DFT results

With DFT-r2SCAN, we obtain for SiSeS [P2₁/c] a formation energy from the elements of -0.64 eV/atom. Calculations on NiAsO4 [I41md] with r2SCANh yield a formation energy from the elements of -1.22 eV/atom. With DFT-HSE06, we obtain for CdPo (cadmium polonide) [F-43m] a formation energy from the elements of -0.41 eV/atom. With DFT-r2SCAN, we obtain for La₄Zr₃O₁₂ [R-3] a formation energy from the elements of -3.75 eV/atom. Calculations on Ba₈Br₁₅ [Pm] with r2SCAN+rVV10 yield a formation energy from the elements of -2.49 eV/atom. With DFT-r2SCAN, we obtain for Ag₃Sb [Pmmn] a formation energy from the elements of 0.04 eV/atom. As measured, it has a formation enthalpy of 1.13 kJ/mol (powder, EMF of galvanic cells). With DFT-r2SCAN, we obtain for ScOsP [R3] a formation energy from the elements of -1.09 eV/atom. With r2SCANh, we obtain for ZnMnSi₂O₆ [P2₁/c] a formation energy from the elements of -2.59 eV/atom.